First-principles data

Mg1 O6 Pb5 [P4mm], at p = 3 GPa by PBE0@PBE → computed E_gap 2.4 eV
Ga1 Sb1 Se1 [Cm], at p = 4 GPa by r²SCAN+rVV10 → unit-cell parameter a 14.73 angstrom, lattice parameter b 3.823 angstrom, unit cell dimension c 6.078 angstrom, theoretical density 5.726 g/cm³, mean nearest-neighbour distance 2.475 angstrom, minimum first-shell distance around Se 2.406 angstrom
Cu2 Mg1 S4 Ti1 [I-4] by MACE-MPA-0 (machine-learned potential) → volume per atom 20 Å3/atom
zirconium trisulphide (ZrS3) [P21/m] by r²SCAN+D3(BJ) → hole conductivity effective mass (directional harmonic mean) 0.709 m_e; vs measured: hole mass = 0.49 m_e (along a, nano-ARPES)
Pt2 S4 Te2 Ti1 [C2/m] by r²SCAN+D3(BJ) → mean distance between the titanium site and the 2 closest atoms 2.431 angstrom
GdH3 [P63/mmc], +2% biaxial strain in the (0001) plane by PBEsol → DOS near EF (about ±0.2 eV) 0.039 states/eV per atom, electron spin polarization in an energy window around EF 34.71 %, largest local magnetic moment (spin contribution) 6.801 μ_B, ΔE vs. the undeformed cell 5.517 meV/atom, average in-plane stress (σxx + σyy)/2 (tensile > 0) 4.731 GPa
Al1 Cr8 [I4/mmm], +1% uniaxial deformation along [001], cell otherwise fixed by PBEsol → DOS near EF (about ±0.2 eV) 0.754 states/eV per atom, ΔE vs. the undeformed cell 1.653 meV/atom, σ (uniaxial, tension positive) 4.682 GPa
HfNbS3Te [P3m1], -0.75% uniaxial strain along [1-100] by revTPSS (remark: doubtful) → DOS near EF (about ±0.2 eV) 0.557 states/eV per atom
Cd1 Hg2 La1 [Fm-3m], fixed LaHg2Tl cell by r2SCAN → bulk modulus K 46 GPa
Ta3Mo2CN4 [P3m1] by PET-OMat-S (machine-learned potential) → volume per atom 11 Å3/atom
C2 Ge2 Si3 [R3m], at p = 1.5 GPa by r2SCAN → DOS near EF (about ±0.4 eV) 0.128 states/eV per atom
Ga5Al3Se5S3 [P3m1] by LDA (remark: doubtful: it includes the strain energy of another functional's geometry) → formation energy per atom -0.7 eV atom⁻¹
Ba2MnZnO2SeS [P3m1], spins ferromagnetic by r2SCAN → formation energy per atom -2.1 eV atom⁻¹
Ir1 Ni3 Ti4 [R-3m], +0.8% equibiaxial strain in (0001) by SOGGA → volume per atom 13 Å3/atom
C6H5NO2 [P-1], at 2 GPa by LDA → computed E_gap 3.1 eV
silver metasilicate (Ag2SiO3) [P212121], -0.75% equibiaxial strain in (001) by r2SCAN → computed lowest direct band-gap energy E_dir 0.978 eV